Computed values

Calculations on 24R-SiC (space group R3m) with GGA-PBEsol yield an E_f of -0.27 eV per atom. Experimentally, SiC (cubic, beta, F-43m) has a formation enthalpy of -65.3 kJ/mol (298.15 K).

With r²SCAN, we obtain for PbGeSiO6 (space group No. 3) an E_f of -1.74 eV per atom.

With rev-vdW-DF2, we obtain for GaB2N2P (space group No. 156) an E_f of -0.67 eV per atom.

With MACE-MPA-0 (machine-learned potential), we obtain for aluminum nitride (space group No. 216) an E_f of -1.45 eV per atom. Experiment gives AlN (P63mc) a formation enthalpy of -318 kJ/mol (298 K, Kubaschewski thermochemical tables).

With revPBE, we obtain for CuZr (space group Cmcm) an E_f of -0.10 eV per atom.

With GGA-PBEsol, we obtain for Mg4S2SeTe (space group No. 74) (Imma chemical order, 46% hetero-pairs) an E_f of -1.20 eV per atom.

With DFT-LDA, we obtain for manganese(II) sulfide (space group No. 194) an E_f of -0.62 eV per atom. In experiments on MnS (cubic), the formation enthalpy is -214.2 kJ/mol (298 K).

With rev-vdW-DF2, we obtain for PbSn3O4 (space group Cm) an E_f of -1.31 eV per atom.

With GGA-PBE, we obtain for manganese aluminum boride MAB phase (space group No. 65) an E_f of -0.47 eV per atom.

Calculations on Hf2ZrS3Se3 (space group No. 156) with PBE+D3(BJ) yield an E_f of -1.51 eV per atom.

With GGA-PBEsol, we obtain for CsCl-type YZn an E_f of -0.36 eV per atom. Measurements on it find a formation enthalpy of -89.7 kJ/mol (give or take 0.023, extrapolated from higher temperatures, at 298 K, from the vapour pressure of zinc).

Calculations on TaLiS2 (space group No. 194) with GGA-PBE yield an E_f of -1.12 eV per atom.

Calculations on Ti4SiPd (space group No. 187) with r²SCAN (remark: doubtful: it includes the strain energy of another functional's geometry) yield an E_f of -0.50 eV per atom.

Calculations on GeHf3O8 (space group No. 143) with RPBE yield an E_f of -2.77 eV per atom.

With MACE-MPA-0 (machine-learned potential), we obtain for Ba2LaNbO6 (space group No. 225) an E_f of -3.11 eV per atom.

Calculations on TaO2F (space group P4/mmm) with SevenNet-0 (machine-learned potential) yield an E_f of -2.92 eV per atom.